First-principles data

At the PBEsol level, B2 CuSc shows a density ρ of 5.443 g cm⁻³, a mean NN distance of 2.781 angstrom, a unit cell dimension a of 3.211 angstrom and an average of the 8 shortest interatomic distances from the Sc site of 2.781 angstrom. In the lab, it shows a = 3.257 Å (experimental lattice constant quoted from earlier work).
According to PBEsol, wakefieldite (yttrium orthovanadate) has a density ρ of 4.290 g cm⁻³, a mean NN distance of 1.806 angstrom, a unit cell dimension a of 7.108 angstrom, a lattice parameter c of 6.246 angstrom and an avg. distance from Y to its 8 NNs of 2.353 angstrom. Measurements on it find a density of 4.23 g/cm³ (zircon, single crystal) and a = 7.1, c = 6.28 Å (powder XRD).
According to PBEsol, Ti2ZrC3 (Immm) has a density ρ of 5.660 g cm⁻³, a mean NN distance of 2.178 angstrom, a unit cell dimension a of 3.134 angstrom, a unit-cell parameter b of 4.447 angstrom, a lattice parameter c of 9.389 angstrom and an average of the 6 shortest interatomic distances from the Ti site of 2.199 angstrom.
According to PBEsol, Na8SO3 (Pm-3m) has a density ρ of 2.238 g cm⁻³, a mean NN distance of 2.490 angstrom, a unit cell dimension a of 5.808 angstrom, an avg. distance from O to its 8 NNs of 2.476 angstrom and an avg. distance from S to its 8 NNs of 2.639 angstrom.
According to PBEsol, fluorite-type LaH2 (Fm-3m) (+3% biaxial strain in the (001) plane) has a density ρ of 5.222 g cm⁻³, a mean NN distance of 2.444 angstrom, a minimum first-shell distance around La of 2.444 angstrom, a longest La–neighbour distance in the first coordination sphere of 2.444 angstrom and an ε⊥ (normal to the (001) plane) of -3.561 %. In the lab, unstrained LaH2 (fcc, Fm-3m) shows a density of 5.14 g/cm³.
According to PBEsol, nitinol (P4/nmm) has a density ρ of 6.728 g cm⁻³, a mean NN distance of 2.473 angstrom, a unit cell dimension a of 3.063 angstrom, a lattice parameter c of 5.607 angstrom and an average of the 9 shortest interatomic distances from the Ni site of 2.540 angstrom. Experimentally, TiNi (β, Pm-3m) has a density of 6.5 g/cm³.
At the PBEsol level, Hf2Pd (I4/mmm) shows a density ρ of 13.63 g cm⁻³, a mean NN distance of 2.852 angstrom, a unit cell dimension a of 3.254 angstrom, a lattice parameter c of 10.66 angstrom and an average of the 12 shortest interatomic distances from the Pd site of 2.986 angstrom. When it is measured, a = 3.251, c = 11.061 Å (diffraction).
At the r²SCAN level, SiSn (R-3m) shows a density ρ of 4.502 g cm⁻³, a mean NN distance of 2.553 angstrom, a unit cell dimension a of 4.206 angstrom, a lattice parameter c of 21.20 angstrom and an average of the 4 shortest interatomic distances from the Sn site of 2.690 angstrom.